Calculated properties

HSE run on NaCu2VS4 (P-42m), +2.4% uniaxial strain along [110] finished: electron effective mass = 2.77 electron masses
GW (G0W0 from r²SCAN) run on Hg2Be3Se3Te2 (Cm) finished: calculated band gap = 1.46 eV
rVV10 run on C8H6I4 (P-1) finished: calculated smallest direct gap = 2.274 eV
optB88-vdW run on SnBi3O7 (C2221) (remark: doubtful: the average over energy may be far from the value at the Fermi level itself, and can even change the other way) finished: density of states within about 0.4 eV of the Fermi level = 0.306 states/eV per atom
HSE run on Na2PdNiH6 (P-3m1) finished: formation energy = -0.21 eV per atom
SOGGA11 run on Ag2Ni (P-3m1) finished: lowest optical phonon at the zone centre (negative if imaginary) = 60.24 cm⁻¹, reflectance at 589 nm = 64.75 %, refractive index at 589 nm = 2.517, extinction coefficient at 589 nm = 4.024, refractive index at 193 nm = 0.964, extinction coefficient at 193 nm = 1.471
HSE run on TiIrCuAl5 (P3m1) finished: density of states within about 0.2 eV of the Fermi level = 0.205 states/eV per atom
RPA@r²SCAN run on Pd7Al (Fm-3m) finished: formation energy = -0.36 eV per atom
MS-PBEl run on MnRhPd6 (P4/mmm) (remark: doubtful) finished: magnetic moment = 0.00 μB per atom
SevenNet-0 (machine-learned potential) run on magnesium zirconate (P4mm) finished: formation energy = -2.75 eV per atom
MACE-MPA-0 (machine-learned potential) run on Pt3AuZn4 (P4/mmm) finished: bulk modulus = 153 GPa
GGA-PBEsol run on ZrCo6Sn4Si2 (P-6m2) finished: density = 8.729 g/cm³, mean distance to the nearest neighbour = 2.540 Å, lattice constant a = 5.126 Å, lattice constant c = 8.156 Å, mean distance from the Sn site to its first shell of neighbours = 2.609 Å
PBEsol+DMFT run on CoAg6Cu5 (Immm) finished: largest lasting moment of a d shell in the paramagnet = 1.789 μB, largest instantaneous moment of a d shell = 1.916 μB
PBE0-1/3 run on ordered Cd0.75Hg0.25Te (Pmm2) finished: calculated band gap = 2.20 eV; vs measured: Cd0.75Hg0.25Te (alloy, F-43m): optical gap 1.03 eV (film, electrodeposited, annealed at 300 C, optical absorption)
LAK run on MoNi2Ga (P4/mmm) finished: density of states within about 0.2 eV of the Fermi level = 0.768 states/eV per atom, mean Fermi velocity = 3.865 10⁵ m/s
r²SCAN run on ordered Cd0.75Mg0.25S0.5Te0.5 (Pmm2), +0.8% biaxial strain in the (100) plane finished: longest distance from Mg to its first shell of neighbours = 2.770 Å, strain normal to the (100) plane = -0.760 %
GGA-PBEsol run on CuZr (Pm-3m) finished: volume = 16.8 Å³ per atom
MACE-MPA-0 (machine-learned potential) run on TiRu2Ni (P4/mmm) finished: formation energy = -0.29 eV per atom
PET-OMat-S (machine-learned potential) run on VMo2 (P-3m1) finished: shear modulus (Hill average) = 83.37 GPa, Young's modulus (Hill average) = 223.3 GPa, energy relative to the I4/mmm structure = 11.15 meV/atom, Poisson's ratio (Hill average) = 0.339, longitudinal speed of sound in a polycrystal = 6.177 km/s, transverse speed of sound in a polycrystal = 3.047 km/s
HSE run on Al2Cu (I4/mmm) finished: volume = 14.6 Å³ per atom; vs measured: Al2Cu (I4/mcm): volume 14.96 Å³/atom (diffraction)
HSE run on K2BaCd2Se4 (C2/m) finished: calculated smallest direct gap = 2.270 eV
vdW-DF run on LaFeSi3 (I4mm), -4.5% uniaxial strain along [110] finished: density of states within about 0.2 eV of the Fermi level = 0.459 states/eV per atom
r²SCAN run on NbNi4Co (F-43m) finished: elastic constant C44 = 134.0 GPa, largest spin moment on one atom = 1.802 μB, Poisson's ratio (Hill average) = 0.274, longitudinal speed of sound in a polycrystal = 6.462 km/s, transverse speed of sound in a polycrystal = 3.605 km/s, elastic Debye temperature = 525.5 K
SevenNet-0 (machine-learned potential) run on FePSe (P21/c) finished: volume = 14.5 Å³ per atom
PET-OMat-S (machine-learned potential) run on CsTcF6 (R-3m), -1.5% biaxial strain in the (0001) plane finished: volume = 19.7 Å³ per atom
rev-vdW-DF2 run on SnGe3P4 (Pm) finished: volume = 23.0 Å³ per atom
TASK run on RuAl2 (I4/mmm) (remark: doubtful: so small a gap may close between the k-points) finished: onset of strong absorption (10 per μm) = 1.667 eV, reflectance at 589 nm = 40.31 %, refractive index at 589 nm = 4.367, extinction coefficient at 589 nm = 0.678, refractive index at 193 nm = 2.193, extinction coefficient at 193 nm = 2.466
MACE-MPA-0 (machine-learned potential) run on Ru4Rh3Co (Pm), -0.8% biaxial strain in the (001) plane finished: energy relative to the unstrained cell = 3.615 meV/atom, mean in-plane stress, positive in tension = -5.411 GPa
LDA run on Ga2AlPS3 (Cm) (remark: doubtful: it includes the strain energy of another functional's geometry) finished: formation energy = -0.76 eV per atom
GGA-PBEsol run on ordered In0.4Al0.6P0.2As0.8 (Imm2) finished: hole mass (harmonic mean over directions) = 0.171 m_e, shear modulus (Hill average) = 34.58 GPa, Young's modulus (Hill average) = 88.66 GPa, Poisson's ratio (Hill average) = 0.282, Vickers hardness (empirical estimate) = 5.221 GPa
HSE run on Sc4Sb2GeP (P-3m1) finished: volume = 22.5 Å³ per atom
HSE run on BaAg2CuF8 (I-4) finished: magnetic moment = 0.08 μB per atom